Simulation summary

The (10-10) surface of CoNi2Si6 [P-3m1] (9.8 Å film) was studied in GGA-PBE (remark: doubtful: it includes the strain energy of another functional's geometry), where its surface formation energy equals 1.53 J m-2.
Within r²SCAN, the TaAsO (010) surface [P2_1/c] (thickness t = 5.6 Å) is found to have an ionization potential of 4.86 eV.
the tetragonal SrHfO3 (100) surface (thickness t = 5.8 Å) was studied in r²SCAN (remark: doubtful: it includes the strain energy of another functional's geometry), where its surface formation energy equals 1.26 J m-2.
Within r²SCAN+D3(BJ)-ATM, Hg [P6_3/mmc] is found to have a mean atomic volume of 26.1 A^3/atom. As measured, Hg (P21/c) has a volume of 45.13 Å³/atom (diffraction).
the cubic GaSb (110) surface (thickness t = 8.6 Å) was studied in DFT-LDA, where its ionization potential equals 4.70 eV. When it is measured, the ionisation energy is 4.76 eV (single crystal, (110) face, photoelectric threshold).
The (110) surface of HgTe [F-43m] (4.6 Å film) was studied in HSE, where its calculated lowest direct bandgap equals 1.991 eV. As measured, bulk HgTe (zincblende, F-43m) has a band gap of 0.0 eV (298 K, zero-gap, direct).
A neutral Bi-on-Fe antisite in rhombohedral BiFeO3 [R3c] (30-atom cell, from the pure elements) was studied in GGA-PBE, where its energy of formation equals 2.06 eV.
Within GGA-PBE, the (010) surface of MnPd4Zn [P21/m] (6.2 Å film) (remark: not the ground state) is found to have a net magnetization of 0.81 μB per atom.